{"compound": "corundum-type In₂O₃", "space_group": "R3̄c", "system": "biaxially strained by -0.75% in the (112̄0) plane", "measured": "unstrained In2O3 (R-3c): volume 12.61 Å³/atom (diffraction)", "method": "LDA", "cell volume per atom [Å³/atom]": 12.5}
{"compound": "O₈PdPtRu₂", "space_group": "Immm", "method": "HSE06", "cell volume per atom [Å³/atom]": 10.4}
{"compound": "FLaTe", "space_group": "P4/nmm", "method": "SOGGA", "cell volume per atom [Å³/atom]": 22.4}
{"compound": "H₆PdRb₂", "space_group": "Fm3̄m", "system": "-0.8% axial strain in the [110] direction", "method": "PBEsol", "cell volume per atom [Å³/atom]": 16.7}
{"compound": "Ba2NF", "space_group": "R-3m", "system": "at 6 GPa", "method": "PBEsol", "cell volume per atom [Å³/atom]": 20.3}
{"compound": "Mg₃Sc", "space_group": "P6₃/mmc", "method": "vdW-DF-cx", "cell volume per atom [Å³/atom]": 22.7}
{"compound": "Sb3S2", "space_group": "I4/mmm", "method": "r2SCAN+rVV10", "cell volume per atom [Å³/atom]": 24.5}
{"compound": "Ba2AlO3Cl", "space_group": "P4/nmm", "method": "BEEF-vdW", "cell volume per atom [Å³/atom]": 18.0}
{"compound": "Mg2Zn3HgO6", "space_group": "C2", "method": "LDA", "cell volume per atom [Å³/atom]": 10.2}
{"compound": "Cu₃Ir₄Pb₂", "space_group": "P3̄m1", "method": "BLYP", "remark": "doubtful: it relaxed to a cell whose proportions differ from the given one's by over 8%", "cell volume per atom [Å³/atom]": 17.6}
{"compound": "AuCu2Zn", "space_group": "P4/mmm", "method": "optB88-vdW", "cell volume per atom [Å³/atom]": 14.1}
{"compound": "ordered LaY₂Sn₀.₅Si₀.₅C", "space_group": "I4/mmm", "method": "PET-MAD-S 1.6 (machine-learned potential)", "cell volume per atom [Å³/atom]": 24.4}
{"compound": "C₃HfZr₂", "space_group": "P3m1", "system": "biaxially strained by -0.8% in the (0001) plane", "method": "r2SCAN", "cell volume per atom [Å³/atom]": 16.1}
{"compound": "IrMoO₆Ru", "space_group": "P3m1", "system": "biaxially strained by +0.5% in the (0001) plane", "method": "PET-OMat-S (machine-learned potential)", "cell volume per atom [Å³/atom]": 10.0}
{"compound": "BiCdGaTe", "space_group": "R3m", "method": "PBEsol", "cell volume per atom [Å³/atom]": 32.9}
{"compound": "AuRhO2", "space_group": "R-3m", "method": "optB88-vdW", "cell volume per atom [Å³/atom]": 13.1}
{"compound": "AuBi₃Ni", "space_group": "P2₁/m", "method": "PET-OMat-S (machine-learned potential)", "cell volume per atom [Å³/atom]": 25.4}
{"compound": "ordered WSi₀.₅Ge₀.₅", "space_group": "P2/m", "method": "PET-OMAD-S (machine-learned potential)", "cell volume per atom [Å³/atom]": 14.9}
{"compound": "Cu3In2Ge", "space_group": "P6/mmm", "method": "OFR2", "cell volume per atom [Å³/atom]": 17.3}
{"compound": "Al₂MnV", "space_group": "F4̄3m", "method": "PET-OMat-S (machine-learned potential)", "cell volume per atom [Å³/atom]": 13.0}
{"compound": "GaZn₂Zr", "space_group": "Fm3̄m", "method": "HISS+SOC", "cell volume per atom [Å³/atom]": 16.7}
{"compound": "Ta4AuC2As", "space_group": "P-6m2", "method": "r2SCAN", "cell volume per atom [Å³/atom]": 14.5}
{"compound": "Ag₅Hf", "space_group": "P4/mmm", "system": "biaxially strained by +1% in the (001) plane", "method": "optB88-vdW", "cell volume per atom [Å³/atom]": 18.9}
{"compound": "ordered Cd₀.₇₅Hg₀.₂₅S₀.₅Te₀.₅", "space_group": "P3m1", "system": "-1% axial strain in the [0001] direction", "method": "N12", "cell volume per atom [Å³/atom]": 29.6}
{"compound": "Ir₄Pt", "space_group": "I4/m", "method": "PBEsol", "cell volume per atom [Å³/atom]": 14.2}
{"compound": "ordered In₀.₇₅Ga₀.₂₅Sb", "space_group": "P4̄m2", "method": "PET-OMat-S (machine-learned potential)", "cell volume per atom [Å³/atom]": 34.9}
{"compound": "Al₂B₆Sc", "space_group": "P6/mmm", "method": "HSE12s+SOC", "cell volume per atom [Å³/atom]": 8.9}
{"compound": "AlScZr", "space_group": "P4/nmm", "method": "optB86b-vdW", "cell volume per atom [Å³/atom]": 20.6}
{"compound": "InGa5Sb6", "space_group": "P3m1", "method": "r2SCAN+SOC", "cell volume per atom [Å³/atom]": 29.9}
{"compound": "AuPd₂Zr", "space_group": "I4/mmm", "method": "PBEsol", "cell volume per atom [Å³/atom]": 16.3}
{"compound": "BaS₃Ti", "space_group": "Cmmm", "measured": "BaS3Ti (P63/mmc): volume 22.92 Å³/atom (diffraction)", "method": "PET-OMat-S (machine-learned potential)", "cell volume per atom [Å³/atom]": 22.9}
{"compound": "CrF₆", "space_group": "R3̄", "system": "under an applied pressure of 1 GPa", "method": "rVV10", "cell volume per atom [Å³/atom]": 12.0}